Simulation summary

With PBEsol, we obtain for Ba3SrSi8 (barium strontium silicide) (Cmmm) (-0.8% biaxial strain in the (001) plane) a d_max from Sr to its first coordination shell of 3.402 Å and a strain along the (001) plane normal of 0.589 %.
Calculations on GaAlO3 (gallium aluminum oxide) (Pm-3m) with PBE yield a density of electronic states g(E) within roughly 0.2 eV on either side of the Fermi level of 0.449 states/eV per atom.
Calculations on Li2SbNbO6 (R-3) (-1% uniaxial strain along [11-20]) with PBEsol (remark: doubtful) yield an electron band mass of 0.73 m0.
With r2SCAN, we obtain for YSc2InN4 (yttrium scandium indium nitride) (I4/mmm) (on the lattice of YSc2GaN4) a mean distance to the closest neighbouring atom of 2.207 Å and an In-site bond length averaged over the 6 nearest neighbours of 2.274 Å.
Calculations on Ba2ZrSnO6 (barium zirconium tin oxide) (P4/mmm) with r2SCAN yield an atomic volume of 14.5 Å³ per atom.
Calculations on In2ScAlO6 (P-6m2) with AM05 yield an E_form of -2.46 eV/atom.
With SCAN, we obtain for LiCaMg2 (P4/mmm) a theoretical band-gap energy of 0.00 eV.
With PBEsol, we obtain for ZrO2 (zirconium dioxide) (P42/nmc) (+1.2% uniaxial strain along [110]) a static k value of 57.4. Experiment gives unstrained ZrO2 (tetragonal, P42/nmc) a static permittivity of 26 (ceramic, 298 K, at 100 kHz).
With r2SCAN+D3(BJ), we obtain for GaInPAs (P3m1) (+3% biaxial strain in the (0001) plane) an atomic volume of 25.0 Å³ per atom.
Calculations on a nanosheet of Sb4S3SeTe2 (+1% uniaxial strain along a shortest lattice vector) with PET-OMat-S (machine-learned potential) (remark: without LO-TO splitting) yield a highest-frequency Γ mode without LO–TO splitting of 245 cm⁻¹.
Calculations on intermetallic Nb3W4Mo (Cmm2) (+2% biaxial strain in the (001) plane) with LAK yield a density of electronic states g(E) within roughly 0.2 eV on either side of the Fermi level of 0.602 states/eV per atom.
With PBEsol, we obtain for SnCdPSb (R3m) (at 4 GPa) a relative change in volume ΔV/V0 of -6.712 %.
Calculations on YCrO3 (Pnma) (+3% biaxial strain in the (001) plane) with PBEsol (remark: not the ground state) yield a d_max from O to its first coordination shell of 2.291 Å and a strain along the (001) plane normal of -2.925 %.
Calculations on CaMnFeP2 (calcium manganese iron phosphide) (I-4m2) with PBEsol yield a density of electronic states g(E) within roughly 0.2 eV on either side of the Fermi level of 0.841 states/eV per atom and a spin polarisation in the vicinity of the Fermi level of -27.09 %.
With r2SCAN, we obtain for intermetallic ThGa2 (I41/amd) (-0.8% biaxial strain in the (001) plane) an atomic volume of 22.0 Å³ per atom. In the lab, unstrained ThGa2 (I41/amd) shows a volume of 21.95 Å³/atom (diffraction).
Calculations on CrFeAl2Ge2 (chromium iron aluminum germanide) (P-4m2) (+3% biaxial strain in the (100) plane) with PBEsol yield a density of electronic states g(E) within roughly 0.2 eV on either side of the Fermi level of 0.489 states/eV per atom, a spin polarisation in the vicinity of the Fermi level of -37.34 %, a maximum site-projected spin moment of 1.858 μ_B, an elastic strain energy of 19.19 meV/atom and a mean in-plane stress σ∥ (positive = tensile) of 6.790 GPa.
With rev-vdW-DF2, we obtain for Sn2Si4C3Ge3 (P3m1) an a-axis length of 3.384 Å, a unit-cell parameter c of 21.19 Å, a ρ_calc of 4.771 g/cm3, a mean distance to the closest neighbouring atom of 2.133 Å, a minimum distance from Sn to its nearest neighbors of 2.098 Å and a d_max from Sn to its first coordination shell of 2.279 Å.
With r2SCAN+D3(BJ), we obtain for Mg4SiGe (P4/mmm) (+1.5% uniaxial strain along [100]) a theoretical band-gap energy of 0.29 eV.
Calculations on HgCdCl2Br2 (P21/m) (P21/m order with 67% unlike pairs) with HSEsol yield a theoretical band-gap energy of 3.01 eV.
With PW91, we obtain for PdCoSi2 (Pmc21) a density of electronic states g(E) within roughly 0.2 eV on either side of the Fermi level of 0.294 states/eV per atom.
With PBE, we obtain for HgO (mercury(II) oxide) (F-43m) (remark: doubtful) a transverse sound velocity vt of the polycrystalline aggregate of 0.738 km s⁻¹ and a θD^el of 94.56 K.
With LAK, we obtain for Pd6GeSi2 (P-62m) (+1.5% uniaxial strain along [11-20]) a density of electronic states g(E) within roughly 0.2 eV on either side of the Fermi level of 0.240 states/eV per atom.
Calculations on AlBSb2 (Pmma) with rev-vdW-DF2 yield an E_form of 0.71 eV/atom.
With BLYP, we obtain for CsRbSr2Cl6 (Amm2) (+1% biaxial strain in the (001) plane) a theoretical band-gap energy of 5.30 eV.
Calculations on Cr2As (chromium arsenide) (P4/nmm) with LDA yield a ρ_calc of 8.057 g/cm3, a mean distance to the closest neighbouring atom of 2.402 Å, an a-axis length of 3.453 Å, a unit-cell parameter c of 6.186 Å and an avg. 1NN shell distance (Cr site) of 2.532 Å. In experiments on it, the density is 7.04 g/cm³ and a = 3.61, c = 6.33 Å (tetragonal).
With LDA, we obtain for SiMoN2Cl4 (Amm2) a harmonic mean of the directional hole effective masses of 1.145 m0.
Calculations on FeBi2SnO6 (Cm) with PBE (remark: not the ground state) yield an atomic volume of 15.0 Å³ per atom.
With PBE, we obtain for SnAs2CSe5 (P3m1) (remark: doubtful: it includes the strain energy of another functional's geometry) an E_form of 0.38 eV/atom.
Calculations on brownmillerite In2Sr2O5 (Ima2) with PBE yield a d_max from O to its first coordination shell of 2.159 Å.
With PBEsol, we obtain for cubic germanium monotelluride a VRH Poisson's ratio of 0.177, an aggregate compressional wave velocity VP of 4.294 km s⁻¹, a transverse sound velocity vt of the polycrystalline aggregate of 2.690 km s⁻¹ and a θD^el of 298.7 K. When GeTe (R3m) is measured, the Poisson's ratio is 0.27 (resonant ultrasound spectroscopy at room temperature). When GeTe (rhombohedral, R3m) is measured, the longitudinal speed of sound is 3.384 km/s (ceramic, 300 K, ultrasonic flaw detector) and the transverse speed of sound is 1.959 km/s (ceramic, 300 K, ultrasonic flaw detector). When GeTe (trigonal, distorted NaCl, R3m) is measured, the Debye temperature is 205 K (calorimetric, 3-D Debye fit to heat capacity, 50 K to room temperature).
Calculations on P4O4SeTe (C2/m) with PBEsol yield a theoretical band-gap energy of 0.00 eV.
With PBE, we obtain for SrCl2 (strontium chloride) (P42/mnm) a ρ_calc of 2.557 g/cm3, a mean distance to the closest neighbouring atom of 2.920 Å, an a-axis length of 6.763 Å, a unit-cell parameter c of 4.502 Å and a Sr-site bond length averaged over the 6 nearest neighbours of 2.921 Å. In the lab, SrCl2 (cubic, Fm-3m) shows a density of 3.052 g/cm³ (298 K).